Simulation summary

* ordered Ga$_{0.2}$Al$_{0.8}$P$_{0.8}$As$_{0.2}$ (space group No. 82), point defect $\mathrm{Sb_{P}}$, 1 in 16: TASK calculated width of the largest electronic gap close to E$_F$ 2.278 eV, calculated E$_{LUMO}$ − E$_{HOMO}$ 2.278 eV
* rhodochrosite (manganese(II) carbonate) (space group R-3c, #167): hybrid DFT (HSE06) calculated width of the largest electronic gap close to E$_F$ 5.361 eV, calculated E$_{LUMO}$ − E$_{HOMO}$ 5.361 eV, highest spin moment of any atom 4.602 μB; vs experimental value: ordered moment 5 μB (calcite, for Mn)
* BaAg2GeSSe3 (space group P1), neutral Se vacancy (site 1 of 3), 32-atom cell: hybrid DFT (HSE06) calculated width of the largest electronic gap close to E$_F$ 1.531 eV, calculated E$_{LUMO}$ − E$_{HOMO}$ 1.531 eV
* Cu2ZnGeS2Te2 (space group C2), Br substituting for S, 1 in 8: HISS calculated width of the largest electronic gap close to E$_F$ 0.672 eV, calculated E$_{LUMO}$ − E$_{HOMO}$ 0.672 eV, total spin magnetic moment of the cell 1 μB, highest spin moment of any atom 0.185 μB
* MnRbO$_4$ (space group No. 62): DFT (r2SCAN) calculated width of the largest electronic gap close to E$_F$ 2.316 eV, calculated E$_{LUMO}$ − E$_{HOMO}$ 2.316 eV
* GaBiO$_3$ (space group No. 54), point defect $\mathrm{As_{Ga}}$, 25% As: DFT (r2SCAN) calculated width of the largest electronic gap close to E$_F$ 3.019 eV, calculated E$_{LUMO}$ − E$_{HOMO}$ 3.019 eV
* AgC$_2$N$_2$H$_4$S (space group No. 2), neutral point defect $\mathrm{V_{S}}$, 60-atom cell: HISS calculated width of the largest electronic gap close to E$_F$ 5.007 eV, calculated E$_{LUMO}$ − E$_{HOMO}$ 5.007 eV
* Ge$_2$Bi$_2$S$_2$Te$_3$ (space group No. 160): r2SCAN+rVV10 calculated width of the largest electronic gap close to E$_F$ 0.631 eV, calculated E$_{LUMO}$ − E$_{HOMO}$ 0.631 eV
* CaGeO$_3$ perovskite (space group No. 62), point defect $\mathrm{Zn_{Ca}}$, 1 in 8: HISS calculated width of the largest electronic gap close to E$_F$ 5.147 eV, calculated E$_{LUMO}$ − E$_{HOMO}$ 5.147 eV
* monoclinic fergusonite NbLuO$_4$, point defect $\mathrm{Cd_{Lu}}$, 1 in 4: DD-RSH-CAM calculated width of the largest electronic gap close to E$_F$ 4.418 eV, calculated E$_{LUMO}$ − E$_{HOMO}$ 1.366 eV, total spin magnetic moment of the cell 1 μB, highest spin moment of any atom 0.439 μB
* ordered In$_{0.6}$Al$_{0.4}$P$_{0.6}$Sb$_{0.4}$ (space group No. 8), point defect $\mathrm{Si_{P}}$ (site 3 of 3), 1 in 9: vdW-DF calculated width of the largest electronic gap close to E$_F$ 0.565 eV, calculated E$_{LUMO}$ − E$_{HOMO}$ 0.000 eV
* ZnLa$_2$BaO$_5$ (space group No. 140), point defect $\mathrm{Ga_{Zn}}$, 1 in 4: hybrid DFT (HSE06) (remark: doubtful: the run may have ended in a false, metastable or unconverged electronic or spin state) calculated width of the largest electronic gap close to E$_F$ 4.474 eV; vs experimental value: ZnLa2BaO5 (I4/mcm): optical gap 4.7 eV (roughly, from a Tauc plot for an indirect gap, at an unstated temperature, by diffuse reflectance, on a powder)
* TlCaSbCl$_6$ (space group No. 149): DFT (LDA) calculated width of the largest electronic gap close to E$_F$ 2.954 eV, calculated E$_{LUMO}$ − E$_{HOMO}$ 2.954 eV
* Al$_4$Ga$_3$P$_6$As (space group No. 8), point defect $\mathrm{In_{Ga}}$ (site 1 of 3), 1 in 9: DFT (PBEsol) calculated width of the largest electronic gap close to E$_F$ 1.397 eV, calculated E$_{LUMO}$ − E$_{HOMO}$ 1.397 eV
* HgCu$_2$Br$_3$I (space group No. 1), neutral point defect $\mathrm{Br_{I}}$, 35-atom cell: HSE12 calculated width of the largest electronic gap close to E$_F$ 2.021 eV, calculated E$_{LUMO}$ − E$_{HOMO}$ 2.021 eV
* SnIn$_2$ZnO$_6$ (space group No. 146), neutral point defect $\mathrm{Sn_{i}}$, 40-atom cell: DFT (r2SCAN) calculated width of the largest electronic gap close to E$_F$ 0.826 eV, calculated E$_{LUMO}$ − E$_{HOMO}$ 0.636 eV
* PtLi$_8$O$_6$ (space group No. 148), point defect $\mathrm{N_{O}}$, 16.7% N: DFT (r2SCAN) (remark: doubtful) calculated width of the largest electronic gap close to E$_F$ 1.795 eV
* Hg$_3$Cd$_3$SeTe$_5$ (space group No. 25), neutral point defect $\mathrm{V_{Hg}}$ (site 3 of 3), 24-atom cell: DFT (r2SCAN) calculated width of the largest electronic gap close to E$_F$ 0.422 eV, calculated E$_{LUMO}$ − E$_{HOMO}$ 0.000 eV
* GeBi$_4$Te$_7$ (space group No. 164), point defect $\mathrm{Mo_{Ge}}$, 1 in 4: r2SCAN+rVV10 (remark: doubtful: the moment doesn't fit the electron count, so bands are partly filled on this k-mesh) calculated width of the largest electronic gap close to E$_F$ 0.714 eV, calculated E$_{LUMO}$ − E$_{HOMO}$ 0.000 eV; vs experimental value: undoped GeBi4Te7 (P-3m1): band gap 0.21 eV (electrical resistivity)
* ordered Ga$_{1.5}$Al$_{0.5}$NP (space group No. 38), neutral point defect $\mathrm{Al_{Ga}}$ (site 2 of 2), 32-atom cell: r2SCANh calculated width of the largest electronic gap close to E$_F$ 0.457 eV, calculated E$_{LUMO}$ − E$_{HOMO}$ 0.457 eV
* VB$_2$F$_8$ (space group No. 12), point defect $\mathrm{O_{F}}$ (site 3 of 3), 12.5% O: HSE06+D3(BJ) (remark: doubtful) calculated width of the largest electronic gap close to E$_F$ 3.799 eV
* KAuCl4 (space group P21/c): DSH (remark: doubtful) calculated width of the largest electronic gap close to E$_F$ 4.238 eV
* α-GeTe (space group R3m), Fe substituting for Ge, 3.7% Fe: r2SCAN+rVV10 (remark: doubtful: the moment doesn't fit the electron count, so bands are partly filled on this k-mesh) calculated width of the largest electronic gap close to E$_F$ 0.501 eV, calculated E$_{LUMO}$ − E$_{HOMO}$ 0.000 eV; vs experimental value: undoped GeTe (R3m): optical gap 0.8 eV (crystalline, approximate absorption edge, probably Burstein-shifted above the true gap)
* Al$_5$InAs$_6$ (space group No. 115), point defect $\mathrm{C_{As}}$ (site 2 of 3), 1 in 12: BLYP (remark: doubtful: the k-points may have missed a band edge, or a crossing of bands) calculated width of the largest electronic gap close to E$_F$ 1.290 eV
* mullite-type Fe$_4$Bi$_2$O$_9$, point defect $\mathrm{N_{O}}$ (site 3 of 4), 1 in 18: DFT (r2SCAN) (remark: not the ground state) calculated width of the largest electronic gap close to E$_F$ 0.380 eV, calculated E$_{LUMO}$ − E$_{HOMO}$ 0.380 eV; vs experimental value: undoped Fe4Bi2O9 (Pbam): band gap 2.1 eV (approximate value)
* Al2PN (space group Cm): HSE06+D3(BJ) calculated width of the largest electronic gap close to E$_F$ 3.038 eV, calculated E$_{LUMO}$ − E$_{HOMO}$ 3.038 eV
* GeSi$_5$ (space group No. 38): hybrid DFT (HSE06) calculated width of the largest electronic gap close to E$_F$ 0.952 eV, calculated E$_{LUMO}$ − E$_{HOMO}$ 0.952 eV
* Al$_2$InBN$_4$ (space group No. 111), neutral point defect $\mathrm{V_{N}}$, 32-atom cell: hybrid DFT (HSE06) calculated width of the largest electronic gap close to E$_F$ 2.399 eV, calculated E$_{LUMO}$ − E$_{HOMO}$ 0.660 eV, total spin magnetic moment of the cell 1 μB, highest spin moment of any atom 0.100 μB
* Ba3V2O8 (space group R-3m), Rh substituting for V, 1 in 4: EV93 (remark: doubtful) calculated width of the largest electronic gap close to E$_F$ 1.486 eV; vs experimental value: undoped Ba3V2O8 (R-3m): optical gap 3.57 eV (powder, diffuse reflectance edge)
* Hg3ZnTe4 (space group Amm2), neutral Hg interstitial, 32-atom cell: HSE12s calculated width of the largest electronic gap close to E$_F$ 0.353 eV, calculated E$_{LUMO}$ − E$_{HOMO}$ 0.353 eV
* Na$_2$CsF$_3$ (space group No. 71), point defect $\mathrm{O_{F}}$ (6-fold site), 1 in 15: hybrid DFT (HSE06) (remark: doubtful) calculated width of the largest electronic gap close to E$_F$ 3.529 eV
* TaLaN$_2$O (space group No. 26), point defect $\mathrm{Ca_{La}}$ (8-fold site), 1 in 8: DD-PBE0 calculated width of the largest electronic gap close to E$_F$ 1.371 eV, calculated E$_{LUMO}$ − E$_{HOMO}$ 0.000 eV, total spin magnetic moment of the cell 1 μB, highest spin moment of any atom 0.204 μB; vs experimental value: undoped TaLaN2O (phase not stated): optical gap 2.0 eV (powder, diffuse reflectance onset)